compound	symmetry	method	volume [Å³/atom]	experimental value
MgNi	Pm-3m	r2SCAN	14	-
Li₂IrP	P6₃/mmc, #194	r2SCAN	14	-
Mn₆Ru₂Zn	I4/mmm, #139	r2SCAN	14	-
Gd₂CSe	R3̄m, #166	PBE	21	-
Li₃TlO₂	P2₁/m, #11	r²SCANh	12	-
Na₂ZrCl₆	R3̄, #148	HSE06+D3	25	-
SrTa₂NbO₆	Immm, #71	r2SCAN	13	-
MgCoF5	C2/c	r²SCAN+U	12	-
CrVO2F4	P1	r²SCAN+rVV10	11	-
Ac2Fe2O3Se2	I4/mmm	r2SCAN	18	-
MgBeSi₂N₄	Pc, #7	r2SCAN	10	-
RbTlSnSe4	I222	r2SCAN	36	-
monoclinic Gd2O3	C2/m	r2SCAN	14	Gd2O3 (Ia-3): volume 15.70 Å³/atom (diffraction)
CsScHfO₄	P2₁/m, #11	r2SCAN	18	-
Cs₃ScSb₂	Ibam, #72	r2SCAN	48	-
RbGeCl₃	R3c, #161	r²SCAN+rVV10	30	RbGeCl3 (P21/m): volume 30.86 Å³/atom (diffraction)